First-principles data

With r2SCAN, we obtain for rhombohedral PbZnSSe [R-3m] a cell volume per atom of 22.3 Å3/atom.
With r2SCAN, we obtain for ZrAl3-type Pd3In [I4/mmm] (+1% biaxial strain in the (001) plane, other dimensions held) a mean NN distance of 2.815 Å, a minimum first-shell distance around Pd of 2.810 Å and a longest Pd–neighbour distance in the first coordination sphere of 2.920 Å.
Calculations on rhombohedral AuCN [R3m] with vdW-DF-C09 yield an electron effective mass m* of 0.39 mₑ.
With MACE-MPA-0 (machine-learned potential), we obtain for Ba2TaO4 [I4/mmm] a lowest zone-center optical phonon frequency (negative if imaginary) of 71.67 1/cm.
With PBEsol, we obtain for orthorhombic MnFe3PdNi5 [Pmm2] a density of electronic states g(E) within roughly 0.2 eV on either side of the Fermi level of 1.007 states/eV per atom, a spin polarization near the Fermi level of -12.05 %, a shear modulus (VRH average) of 75.70 GPa, a VRH-averaged elastic modulus E of 187.3 GPa, a max. atomic spin moment ms of 2.755 Bohr magnetons and a νH of 0.237.
With r²SCAN+D3(BJ), we obtain for trigonal Ga3B3As4Sb2 [P3m1] (remark: doubtful: it includes the strain energy of another functional's geometry) a ΔHf of -0.02 eV atom⁻¹.
Calculations on monoclinic BiTeSe3 [P2_1/m] (at 2 GPa) with PBEsol yield a density of electronic states g(E) within roughly 0.2 eV on either side of the Fermi level of 0.352 states/eV per atom.
Calculations on monoclinic ZrVS3Se [Pm] (-1.5% uniaxial strain along [010]) with MS-B86bl yield a density of electronic states g(E) within roughly 0.2 eV on either side of the Fermi level of 0.318 states/eV per atom, a spin polarization near the Fermi level of 76.24 % and a max. atomic spin moment ms of 1.307 Bohr magnetons.
With SCAN, we obtain for trigonal Ga3BAs4 [P3m1] (remark: doubtful: it includes the strain energy of another functional's geometry) a ΔHf of -0.14 eV atom⁻¹.
With vdW-DF-C09, we obtain for monoclinic C5H5NO3S [P2_1/c] (at 2 GPa) an electron effective mass m* of 1.94 mₑ.
With r2SCAN, we obtain for gamma-TiAl [P4/mmm] a cell volume per atom of 16.1 Å3/atom.
Calculations on KAg3ZrSe2S2 [Cmm2] (+2% biaxial strain in the (001) plane) with AM05 yield an electron effective mass m* of 0.31 mₑ.
Calculations on trigonal Hf4S6SeTe [P3m1] with rev-vdW-DF2 yield a ΔHf of -1.56 eV atom⁻¹.
Calculations on cubic perovskite KMgCl3 with HSE06 yield a bulk modulus B0 of 34 GPa.
Calculations on orthorhombic Ca2CdPBi [Cmc2_1] (-1.5% uniaxial strain along [100]) with PBEsol yield a cell volume per atom of 26.0 Å3/atom.
Calculations on orthorhombic B4NP2As [Pmm2] with AM05 yield a cell volume per atom of 10.5 Å3/atom.
With PET-OMat-S (machine-learned potential), we obtain for trigonal TiMoSiC3 [P3m1] an elastic modulus C44 of 39.73 GPa, a νH of 0.354, a longitudinal wave speed cL in a polycrystal of 7.510 km/s, a polycrystalline transverse sound velocity of 3.574 km/s and a Debye temperature from elastic constants of 520.3 K.
With HSE06, we obtain for Rh2CoAs [I4/mmm] a theoretical band-gap energy of 0.00 eV.
Calculations on Cr3GaTiSe8 [R3m] (spins parallel) with LDA yield a total magnetic moment per atom of 0.68 μB/atom.
Calculations on monoclinic Ti4SnS10 [C2/m] (+1.2% biaxial strain in the (001) plane) with HSE06+D3 yield a cell volume per atom of 20.7 Å3/atom.
In experiments on LaN (Fm-3m) at ambient pressure, the volume is 18.30 Å³/atom (diffraction). With vdW-DF3-opt2, we obtain for NaCl-type LaN (at 3 GPa) a cell volume per atom of 17.9 Å3/atom.
With DSH, we obtain for triclinic C18H12Br4 [P-1] (at 8 GPa) (remark: doubtful: the k-mesh, or the interpolation on it, may be too coarse) a theoretical minimum vertical band gap of 1.970 eV.
Calculations on monoclinic Na5NpO6 [C2/m] (+2.25% biaxial strain in the (100) plane, other dimensions held) with DD-RSH-CAM yield a theoretical band-gap energy of 5.65 eV.
Calculations on orthorhombic CuO2F [C222_1] with rev-vdW-DF2 yield a cell volume per atom of 10.7 Å3/atom.
Calculations on triclinic Sb4Ta2O11 [P-1] with PBEsol (remark: doubtful) yield an electron effective mass m* of 1.09 mₑ.
With PBEsol, we obtain for rhombohedral In2Ga2Al3As7 [R3m] a median optical transition energy of 3.757 eV.
With r2SCAN, we obtain for B2Al5P7 [R3m] (at 6 GPa) a theoretical minimum vertical band gap of 1.607 eV.
Calculations on trigonal Ta3Cr2Mo4 [P-3m1] (+2.25% uniaxial strain along [1-100]) with r²SCAN+SOC yield a density of electronic states g(E) within roughly 0.2 eV on either side of the Fermi level of 0.562 states/eV per atom.
With PBEsol+SOC, we obtain for rhombohedral CoPd5 [R32] (-3% biaxial strain in the (0001) plane, other dimensions held) a total magnetic moment per atom of 0.62 μB/atom.
With WC, we obtain for double perovskite Pb2FeMoO6 (remark: doubtful: it includes the strain energy of another functional's geometry) a ΔHf of -1.51 eV atom⁻¹.
Calculations on an ultrathin sheet of MoReS4 (+4.5% biaxial strain in its plane) with r²SCAN+SOC yield a density of electronic states g(E) within roughly 0.2 eV on either side of the Fermi level of 0.346 states/eV per atom.
Calculations on MoSiO2 [P3m1] with rev-vdW-DF2 yield a cell volume per atom of 11.6 Å3/atom.